Calculations on InGa3N2As2 [Pm] (+1% uniaxial strain along [010]) with MACE-MPA-0 (machine-learned potential) yield an average volume per atom of 18 A^3/atom. Calculations on theta-aluminium oxide with SevenNet-l3i5 (machine-learned potential) yield an average volume per atom of 10 A^3/atom. When it is measured, the volume is 9.37 Å³/atom (diffraction). Calculations on AuB3O6 [C2, No. 5] with MACE-MPA-0 (machine-learned potential) yield an average volume per atom of 12 A^3/atom. Calculations on tungsten(VI) dioxydibromide [Pmma, No. 51] (uniaxial strain ε = +0.5% along [100]) with rev-vdW-DF2 yield an average volume per atom of 25 A^3/atom. With PET-OMat-S+D3(BJ) (machine-learned potential), we obtain for In2Ga2P3Sb [Amm2] (Amm2 order) an average volume per atom of 25 A^3/atom. With PBE, we obtain for Ba2PbSnO6 [Fm-3m, No. 225] an average volume per atom of 15 A^3/atom. Calculations on pentaniobium trisilicide [I4/mcm, No. 140] with PBE yield an average volume per atom of 16 A^3/atom. Measurements on it find a volume of 16.03 Å³/atom (diffraction). Calculations on rutile germanium oxide [P42/mnm, No. 136] (uniaxial strain ε = -1.6% along [100]) with PBE yield an average volume per atom of 10 A^3/atom. When unstrained GeO2 (P42/mnm) is measured, the volume is 9.26 Å³/atom (diffraction). Calculations on ordered Mg0.5Zn0.5O [Cm, No. 8] with PBEsol yield an average volume per atom of 12 A^3/atom. Calculations on ordered NiSe0.5S0.5 [P-6m2, No. 187] (uniaxial strain ε = +3% along [1-100]) with PBE yield an average volume per atom of 15 A^3/atom. With PET-OMat-S (machine-learned potential), we obtain for Co3Ni2Si10 [C2/m] (-1% uniaxial strain along [001]) an average volume per atom of 13 A^3/atom. Calculations on Ti3GeO8 [Cm, No. 8] with PBEsol yield an average volume per atom of 11 A^3/atom. Calculations on Ru2RhPt [P2/m] (at 5 GPa) with MACE-MPA-0 (machine-learned potential) yield an average volume per atom of 14 A^3/atom. With PBE+D3(BJ), we obtain for tellurium [Pm-3m, No. 221] an average volume per atom of 31 A^3/atom. In the lab, Te (P3121) shows a volume of 34.00 Å³/atom (diffraction). Calculations on Sr2HfNbO6 [I4/m, No. 87] with LDA yield an average volume per atom of 13 A^3/atom. With PBE, we obtain for WTi3Si4 [Pmm2] (+1% biaxial strain in the (001) plane) an average volume per atom of 15 A^3/atom.